Calculated properties

PBEsol predicts that HfV3CN2 (Imm2) has a resistivity at 300 K of 72.3 μΩ cm.

r2SCAN gives Mg4LiAg2 (R-3m, rhombohedral) a resistivity at 300 K of 7.2 μΩ cm.

r2SCAN gives MgLaPdAg (R3m, rhombohedral) a resistivity at 300 K of 22.3 μΩ cm.

r2SCAN gives TaIrAl (I4mm, tetragonal) a resistivity at 300 K of 28.3 μΩ cm.

PBEsol gives Mg4CuGa (I422, tetragonal) a resistivity at 300 K of 9.0 μΩ cm.

r2SCAN gives AgCu3Pt2 (P3m1) a resistivity at 300 K of 3.6 μΩ cm.

r2SCAN gives HfTaRh6 (P4/mmm, tetragonal) a resistivity at 300 K of 8.9 μΩ cm.

r2SCAN gives TaW2Ti (C2/m, monoclinic) a resistivity at 300 K of 14.5 μΩ cm.

r2SCAN gives La2PTe (P4/mmm) a resistivity at 300 K of 23.7 μΩ cm.

r2SCAN predicts that Mg2AuSn (P4/mmm, tetragonal) has a resistivity at 300 K of 8.9 μΩ cm.

r2SCAN gives Ni2SnSb (P-6m2, hexagonal) a resistivity at 300 K of 7.8 μΩ cm.

PBEsol gives Lu3InN (Pm-3m, cubic) (with the lattice vectors of Sc3InN) a resistivity at 300 K of 16.3 μΩ cm.

PBEsol gives Li2RhIn (F-43m, cubic) a resistivity at 300 K of 7.9 μΩ cm.

PBEsol predicts that Ti2W3C2N3 (P-6m2) has a resistivity at 300 K of 64.6 μΩ cm.

r2SCAN gives ScVB4 (P6/mmm, hexagonal) a resistivity at 300 K of 10.9 μΩ cm.

PBEsol gives RuPt2Zn (P4/mmm) a resistivity at 300 K of 16.3 μΩ cm.

PBEsol gives BaCaZnCd (F-43m, cubic) (with the lattice vectors of BaCaZnIn) (remark: doubtful) a resistivity at 300 K of 49.3 μΩ cm.

r2SCAN gives Ta2W3N5 (P-6m2, hexagonal) (remark: doubtful) a resistivity at 300 K of 60.2 μΩ cm.

r2SCAN predicts that Y2PtAl3 (R-3m) has a resistivity at 300 K of 23.5 μΩ cm.

Experimentally, OsB2 (orthorhombic, Pmmn) at ambient pressure has a resistivity of 36 μΩ cm (ceramic, 300 K, four-probe ac resistivity). PBEsol predicts that RuB2-type OsB2 (at 6 gigapascals) has a resistivity at 300 K of 23.6 μΩ cm.

PBEsol gives YScCSe (P-6m2, hexagonal) (remark: doubtful) a resistivity at 300 K of 96.3 μΩ cm.

PBEsol predicts that Sc3AlC (P6_3/mmc, hexagonal) (with the lattice vectors of Sc3AlO) (remark: doubtful) has a resistivity at 300 K of 49.1 μΩ cm.

PBEsol gives Ta3WSi2 (Fmm2) a resistivity at 300 K of 45.9 μΩ cm.

r2SCAN gives Lu3GeS2 (P-3m1, trigonal) (with the lattice vectors of Sc3GeS2) a resistivity at 300 K of 26.7 μΩ cm.